RhSn2 in Fm-3m
functional: PET-OMat-S (machine-learned potential)
average volume per atom: 22.0 Å^3/atom
lab value: RhSn2 (I4/mcm): volume 19.25 Å³/atom (diffraction)

MnSbS₂Br in C2/m, #12
functional: WC
largest single-site spin moment (m_max): 4.284 μ_B

hexagonal WC in P6̄m2, #187, -0.75% biaxial strain in the (11-20) plane
functional: DFT (LDA)
average volume per atom: 10.0 Å^3/atom
lab value: unstrained WC (P-6m2): volume 10.32 Å³/atom (diffraction)

LaZrP2 in R-3m
functional: DFT-PBEsol
formation energy: -1.50 eV/atom

Hf4NbC4 in I4/m
functional: TPSS
density of states N(E) averaged over approximately EF ± 0.2 eV: 0.425 states/eV per atom

InAl6P7 in R3m
functional: MACE-MPA-0 (machine-learned potential)
average volume per atom: 21.5 Å^3/atom

CCl₂F₃I in Cmce, #64, +2.4% uniaxial strain along [001]
functional: rev-vdW-DF2
conduction-band effective mass: 2.96 mₑ

KLiCdO2 in C2/m
functional: r2SCAN50+SOC
calculated smallest direct gap: 5.733 eV

W₃MoS₂Se₄Te₂ in P3m1, #156
functional: HSE06+D3(BJ)
remark: doubtful
calculated energy band gap: 0.33 eV

Zr2CoPd3Ge3 in Amm2
functional: PBEsol+DMFT
largest screened d-shell local moment in the paramagnetic phase: 0.292 μ_B
maximum instantaneous local moment of a d shell: 1.444 μ_B
effective mass enhancement: 1.151

hcp Co in P63/mmc, spins parallel
functional: AM05
net magnetic moment μ: 1.53 Bohr magnetons per atom
lab value: Co (P63/mmc): saturation moment per atom 1.72 μB (extrapolated to 0 K)

zinc-blende MnTe, +1.5% biaxial strain in the (111) plane, other dimensions held
functional: DFT (LDA)
orbital part of the moment on the most strongly magnetic element: 0.047 μ_B
strain energy Es: 3.768 meV/atom
average in-plane stress (tensile positive): 1.151 GPa

VHfCN in R3m, #160
functional: DFT (r2SCAN)
formation energy: -1.21 eV/atom

MgBeSnPbAs₄ in C2, #5, C2 order
functional: DFT-PBEsol
calculated energy band gap: 0.00 eV

Ta4Pd3Au in Pm
functional: DFT (r2SCAN)
unit cell dimension a: 5.339 angstrom
cell length b: 4.600 angstrom
c lattice constant: 5.470 angstrom
crystallographic density Dx: 15.34 g/cm^3
average distance from each atom to its closest neighbor: 2.671 angstrom
conventional unit-cell parameter β: 92.21 deg

CuMoFe₂Pt₄ in P4/mmm, #123
functional: vdW-DF-cx
net magnetic moment μ: 0.83 Bohr magnetons per atom

PAsTe₃ in P2₁/m, #11
functional: SCAN+rVV10
calculated energy band gap: 0.00 eV

SrBi₂PbO₆ in R3, #146, on the lattice of SrBi2TiO6
functional: hybrid DFT (HSE06)
strong-absorption onset (α = 10 μm⁻¹): 3.222 eV
R(589 nm): 17.07 %
RI at 589 nm: 2.408
extinction coefficient k at 589 nm: 0.000
RI at 193 nm: 2.580
extinction coefficient k at 193 nm: 1.239

Zn₂OCl₂ in Fddd, #70
functional: hybrid DFT (HSE06)
calculated energy band gap: 3.97 eV

Fe₅B₂Si in I4/mcm, #140, at 6 GPa
functional: DFT (r2SCAN)
net magnetic moment μ: 1.31 Bohr magnetons per atom
lab value: Fe5B2Si (tetragonal Cr5B3 type, I4/mcm) at ambient pressure: saturation moment per atom 1.133 μB (ceramic, 5 K, SQUID magnetometry)

CaLa2RhO6 in R-3
functional: DFT-PBEsol
density of states N(E) averaged over approximately EF ± 0.2 eV: 0.534 states/eV per atom
electron spin polarization in an energy window around EF: -84.45 %
isotropic shear modulus μ (Hill approximation): 44.24 GPa
modulus of elasticity (Hill average): 118.5 GPa
elastic stiffness coefficient c11: 217.7 GPa
elastic stiffness coefficient c12: 102.8 GPa

Ca₂CPNIBr in Pm, #6
functional: MACE-MPA-0 (machine-learned potential)
formation energy: -1.13 eV/atom

MnTe₂ in R3̄m, #166, -2.4% biaxial strain in the (0001) plane
functional: rev-vdW-DF2
unit cell dimension a: 3.676 angstrom
c lattice constant: 38.26 angstrom
crystallographic density Dx: 6.903 g/cm^3
average distance from each atom to its closest neighbor: 2.646 angstrom
minimum first-shell coordination distance d_min of Mn: 2.642 angstrom
largest Mn–ligand distance in the first coordination shell: 2.654 angstrom
lab value: unstrained MnTe2 (Pa-3): density 6.15 g/cm³ (from lattice constant)

Cs₄Pb₄I₃Cl₉ in Pm, #6
functional: M05-2X
calculated energy band gap: 5.94 eV

Zn₂STe in R3m, #160
functional: rev-vdW-DF2
remark: without LO-TO splitting
ω_max(Γ): 290 cm⁻¹

Co₉InSn₂ in P3̄m1, #164
functional: DFT (r2SCAN)
remark: doubtful: it includes the strain energy of another functional's geometry
formation energy: 0.14 eV/atom

C₂₆H₃₄N₄ in P1̄, #2, at 2 GPa
functional: HSE06+D3
unit cell dimension a: 4.962 angstrom
cell length b: 7.902 angstrom
c lattice constant: 11.96 angstrom
crystallographic density Dx: 1.454 g/cm^3
average distance from each atom to its closest neighbor: 1.141 angstrom
minimum first-shell coordination distance d_min of H: 1.077 angstrom

hcp Ni
functional: DFT-PBEsol
frequency of the lowest Γ-point optical mode (negative values denote imaginary frequencies): 142.3 cm⁻¹

CsSrH3 in Pm-3m
functional: DFT (r2SCAN)
average volume per atom: 23.0 Å^3/atom

Zr₁₂Cu₃Ni in I4/mmm, #139
functional: hybrid DFT (HSE06)
formation energy: -0.08 eV/atom

Ag₂SiO₃ in P2₁2₁2₁, #19, -0.75% biaxial strain in the (001) plane
functional: DFT-PBEsol
calculated energy band gap: 0.54 eV

Fe9Se8 in Fm-3m
functional: DFT-PBEsol
remark: doubtful
net magnetic moment μ: 0.83 Bohr magnetons per atom